Calculated properties

Compound  Space group  System  Functional  Remark  Result  experiment
Zr3MoW2Si3  Amm2  -  r2SCAN+D3(BJ)  -  density of electronic states g(E) within roughly 0.2 eV on either side of the Fermi level 0.947 states/eV per atom  -
HfAl2  P6/mmm  -  HISS  -  calculated energy gap 0.00 eV  -
calcium tin selenide CaSnSe2  P4/mmm  -  rVV10  doubtful  mixing enthalpy with respect to Fm-3m SnSe and Fm-3m CaSe 2.368 meV/atom  -
tantalum tungsten molybdenum selenide Ta2WMoSe8  P3m1  -  rVV10  without LO-TO splitting  highest optical phonon frequency at Γ 319 1/cm  -
PtSBr2  P21/m  -  HISS  -  calculated energy gap 2.50 eV  -
rhombohedral BiFeO3  R3c  -1% biaxial strain in the (10-10) plane  PET-OMat-S (machine-learned potential)  -  energy difference ΔE with respect to the unstrained lattice 1.323 meV/atom; average in-plane stress (tensile positive) -1.647 GPa  -
Zr2Ga  I4/mmm  -  r2SCAN  -  V/N 20.0 Å³/atom  Zr2Ga (I4/mcm): volume = 20.39 Å³/atom (diffraction)
intermetallic ScPt2Zn  I4/mmm  -1.5% uniaxial strain along [100]  r2SCAN  -  c 7.459 Å; mass density 13.34 g/cm3; mean nearest-neighbour distance 2.746 Å; minimum first-shell distance around Zn 2.742 Å; first-shell Zn bond distance (max.) 2.890 Å; mean strain normal to the load axis 0.584 %  -
AlSiP  R3m  -  PBEsol  -  calculated min. direct gap 1.778 eV  -
yttrium scandium indium nitride YScIn2N4  P4mm  +1% biaxial strain in the (001) plane  HSE06  without LO-TO splitting  highest optical phonon frequency at Γ 648 1/cm  -
Sr2CuO3 (distrontium cuprate)  Immm  +2% biaxial strain in the (010) plane  HSE06  without LO-TO splitting  highest optical phonon frequency at Γ 555 1/cm  -
intermetallic Mg2ZnCdIn2  P-4m2  -  LDA  -  density of electronic states g(E) within roughly 0.4 eV on either side of the Fermi level 0.352 states/eV per atom  -
intermetallic Mo3Ir  Pm-3n  -2% uniaxial strain along [111]  PBEsol  without LO-TO splitting  highest optical phonon frequency at Γ 289 1/cm  -
silver manganese oxide AgMnO2  C2/m  -1% biaxial strain in the (100) plane  HISS  not the ground state  maximum site-projected spin moment 3.513 μB; energy difference ΔE with respect to the unstrained lattice 1.926 meV/atom; average in-plane stress (tensile positive) -2.372 GPa  -
Ba2CN2BrCl  Cm  -  HSE06  -  formation energy -1.64 eV/atom  -
magnesium zinc sulfide MgZn2S3  Pmn2_1  -  PBEsol  -  calculated energy gap 2.34 eV  -